{"compound": "SnSiC2", "space_group": "P3m1", "system": "P3m1 order with 38% unlike pairs", "method": "PBE", "mean atomic volume [Å³/atom]": 13.4}
{"compound": "elpasolite Cs2KGaF6", "method": "PET-OMAD-S (machine-learned potential)", "mean atomic volume [Å³/atom]": 17.9}
{"compound": "ordered Sn0.1Si0.4Ge0.5", "space_group": "I-4m2, No. 119", "system": "+3% biaxial strain in the (001) plane", "method": "PBE", "mean atomic volume [Å³/atom]": 24.2}
{"compound": "Ag5Ge2", "space_group": "R-3m, No. 166", "method": "PBEsol", "mean atomic volume [Å³/atom]": 17.8}
{"compound": "Rb2CdSe2O6", "space_group": "R-3m, No. 166", "method": "LDA", "mean atomic volume [Å³/atom]": 16.4, "expt.": "volume 17.07 Å³/atom (298 K, diffraction)"}
{"compound": "Al6Te7", "space_group": "P21/m, No. 11", "method": "PBEsol", "mean atomic volume [Å³/atom]": 25.6}
{"compound": "ScTaP2", "space_group": "P-3m1, No. 164", "system": "+2% biaxial strain in the (0001) plane", "method": "PET-MAD-S 1.6 (machine-learned potential)", "mean atomic volume [Å³/atom]": 17.9}
{"compound": "ordered Zr0.5Ti0.5S2", "space_group": "P-4m2, No. 115", "method": "PBEsol", "mean atomic volume [Å³/atom]": 18.8}
{"compound": "ordered K0.5Na0.5Cl", "space_group": "P-3m1, No. 164", "method": "LDA", "mean atomic volume [Å³/atom]": 24.0}
{"compound": "In2GaAl3N6", "space_group": "Cm", "system": "+2.4% uniaxial strain along [100]", "method": "PBEsol", "mean atomic volume [Å³/atom]": 12.3}
{"compound": "Zr2TiVC4", "space_group": "Pmmm, No. 47", "system": "+3% uniaxial strain along [100]", "method": "SevenNet-l3i5 (machine-learned potential)", "mean atomic volume [Å³/atom]": 11.7}
{"compound": "Co2PtNiSi4", "space_group": "Pm, No. 6", "system": "+2% biaxial strain in the (010) plane", "method": "GFN1-xTB (tight binding)", "remark": "doubtful: it relaxed to a cell whose proportions differ from the given one's by over 8%", "mean atomic volume [Å³/atom]": 13.6}
{"compound": "CoNi2Si6", "space_group": "Immm, No. 71", "system": "-1% uniaxial strain along [010]", "method": "r2SCAN", "mean atomic volume [Å³/atom]": 12.7}
{"compound": "NbW", "space_group": "Cmmm, No. 65", "method": "PBE", "mean atomic volume [Å³/atom]": 16.9}
{"compound": "InGaAlSb3", "space_group": "P3m1, No. 156", "system": "-3.6% biaxial strain in the (0001) plane", "method": "PET-OMat-S+D3(BJ) (machine-learned potential)", "mean atomic volume [Å³/atom]": 29.4}
{"compound": "InBiS2", "space_group": "P-6m2, No. 187", "system": "at 1.5 GPa", "method": "AM05", "mean atomic volume [Å³/atom]": 27.1}
{"compound": "Al2O3", "space_group": "R3m, No. 160", "method": "PBE", "mean atomic volume [Å³/atom]": 9.3, "expt.": "Al2O3 (R-3c): volume 8.49 Å³/atom (298 K, diffraction)"}
{"compound": "Bi2Te3", "space_group": "R-3m", "system": "-2.25% biaxial strain in the (0001) plane", "method": "PBE+D3(BJ)", "mean atomic volume [Å³/atom]": 32.8, "expt.": "unstrained Bi2Te3 (R-3m): volume 33.87 Å³/atom (diffraction)"}
{"compound": "ZnSe", "space_group": "R3m, No. 160", "system": "+0.5% biaxial strain in the (0001) plane", "method": "Stillinger-Weber (force field)", "mean atomic volume [Å³/atom]": 22.9, "expt.": "unstrained ZnSe (F-43m): volume 22.55 Å³/atom (diffraction)"}
{"compound": "CuNbO3", "space_group": "Cc, No. 9", "method": "MACE-MPA-0+D3(BJ) (machine-learned potential)", "mean atomic volume [Å³/atom]": 11.4, "expt.": "CuNbO3 (C2/m): volume 13.54 Å³/atom (diffraction)"}
{"compound": "fluorite HfH2", "space_group": "Fm-3m", "method": "PBE", "mean atomic volume [Å³/atom]": 8.8, "expt.": "HfH2 (I4/mmm): volume 8.77 Å³/atom (diffraction)"}
{"compound": "ordered Ta0.5Nb0.5C", "space_group": "P-6m2, No. 187", "system": "at 3 GPa", "method": "r2SCAN+rVV10", "mean atomic volume [Å³/atom]": 11.1}
{"compound": "GaAl2PAs2", "space_group": "P3m1, No. 156", "system": "-1% uniaxial strain along [0001]", "method": "PBE", "mean atomic volume [Å³/atom]": 22.6}
{"compound": "Zn4ZrP2As2", "space_group": "P4/mmm, No. 123", "system": "+1% biaxial strain in the (001) plane", "method": "SevenNet-l3i5 (machine-learned potential)", "mean atomic volume [Å³/atom]": 20.3}